First-principles data

* Ta-Nb-Cd-Ag compound TaNb5Cd3Ag [Amm2]: DFT-r2SCAN calculated band gap 0.00 eV
* SrScRu2Ge2 [P4mm]: PET-OMAD-S (machine-learned potential) (remark: without LO-TO splitting) highest zone-center phonon 265 cm-1
* ScSeF [C2/m], +0.75% biaxial strain in the (001) plane: HSE06+D3 longest distance from F to its first shell of neighbours 2.186 Å, strain normal to the (001) plane -0.720 %
* Mg4CsPAs2 [P4/mmm], -1% biaxial strain in the (100) plane: DFT-r2SCAN static dielectric constant 11.8
* BiScKCsTe4 [P2/m]: DFT-r2SCAN volume 37.1 Å³/atom
* Li-Zr-Pt-Ga compound LiZrPtGa [F-43m], +4.5% biaxial strain in the (001) plane, other dimensions held: DFT-PBEsol calculated smallest direct gap 1.535 eV
* CdI2-type hafnium disulfide, +1.5% biaxial strain in the (0001) plane: DFT (LDA) lowest optical phonon at the zone centre (negative if imaginary) 153.5 cm⁻¹
* molybdenum mononitride [P63/mmc]: PET-MAD-S 1.6 (machine-learned potential) volume 10.0 Å³/atom [measured: MoN (P63mc): volume 10.01 Å³/atom (diffraction)]
* scandium niobium vanadium silicide Sc4NbV3Si4 [I-42m]: PBEsol+SOC magnetic moment 0.02 μB/atom
* lithium magnesium zinc hydride Li2MgZnH6 [R3], at 3 GPa: N12 lowest optical phonon at the zone centre (negative if imaginary) 156.3 cm⁻¹, mean electronic relative permittivity 4.777, long-wavelength refractive index (mean over directions) 2.186, birefringence (extraordinary less ordinary index) 0.029
* InSbO3 [R3m], at 3 GPa: MS-B86bl volume 15.8 Å³/atom
* Rb2HOCl [P21/m]: r2SCAN+D3(BJ)-ATM volume 23.7 Å³/atom